Hf2SnSiO8 [I-4m2]
functional: HSE06 hybrid DFT
calculated band gap Eg: 5.35 eV

CSiO4 [F-43m]
functional: SevenNet-l3i5 (machine-learned potential)
lowest q = 0 optical phonon frequency ν_opt (minus sign if imaginary): -195.4 cm^-1

V3Zr2Ba2O12 [R-3]
functional: GGA-PBEsol
density of electronic states g(E) within roughly 0.4 eV on either side of the Fermi level: 0.425 states/eV per atom
largest atomic spin magnetic moment: 1.325 μB

alpha-PbO2-type SnO2 [Pbcn]
functional: HSE06 hybrid DFT
calculated band gap Eg: 2.99 eV
experimental value: SnO2 (Pbcn): band gap = 3.74 eV (film, optical transmission)

AuMgNa4 [I422], (110) plane strained biaxially by +3%
functional: GGA-PBEsol
a: 7.878 Å
c-axis length: 5.558 Å
theoretical density: 3.019 g/cc
average nearest-neighbor distance ⟨dNN⟩: 3.098 Å
min. Mg–1NN distance: 2.779 Å
longest Mg–neighbour distance in the first coordination sphere: 2.779 Å

Mo2S2SeTe [P3m1]
functional: DFT-LDA
calculated band gap Eg: 0.30 eV

Y3GaAl4O12 [R3]
functional: SevenNet-l3i5 (machine-learned potential)
atomic volume: 10.3 Å3/atom

Ti3SeS2 [P-6m2], uniaxial strain ε = -0.5% along [0001]
functional: PET-OMat-S (machine-learned potential)
atomic volume: 15.7 Å3/atom

wurtzite CuCl, uniaxial strain ε = -1% along [1-100]
functional: HSE06 hybrid DFT
calculated band gap Eg: 2.37 eV
experimental value: unstrained CuCl (F-43m): band gap = 3.4 eV (direct)

TiSnPb2S6 [Amm2]
functional: HSEsol
calculated band gap Eg: 1.85 eV

LaSi [Cmcm], at the lattice parameters of YbSi
functional: r2SCAN meta-GGA
density of electronic states g(E) within roughly 0.2 eV on either side of the Fermi level: 0.705 states/eV per atom
mean magnitude of the group velocity on the Fermi surface: 3.794 10⁵ m/s

MnFeNi2 [P4/mmm]
functional: RPBE
calculated band gap Eg: 0.00 eV

Al2Ga [I4/mmm], uniaxial strain ε = -1.6% along [100]
functional: GGA-PBEsol
remark: doubtful: the k-mesh, or the interpolation on it, may be too coarse
atomic volume: 16.5 Å3/atom

Cd2CaP2 [P-3m1], at 6 GPa
functional: PBE+D3(BJ)
remark: doubtful
electron effective mass: 0.17 mₑ

SnSi3O8 [P-4m2], at 6 GPa
functional: GGA-PBE
atomic volume: 18.9 Å3/atom

CsAuSe [Cmcm], +2.4% uniaxial strain along [100]
functional: MACE-MPA-0 (machine-learned potential)
strain energy per atom: 1.574 meV atom⁻¹
axial stress under uniaxial loading (tensile positive): 0.514 GPa